RbBS2 in R-3c
functional: r2SCAN+rVV10
K<sub>0</sub>: 19 GPa

In2S3 in I41md
functional: r2SCAN+rVV10
K<sub>0</sub>: 21 GPa
experiment: In2S3 (I41/amd): bulk modulus 63 GPa (powder, high-pressure X-ray diffraction)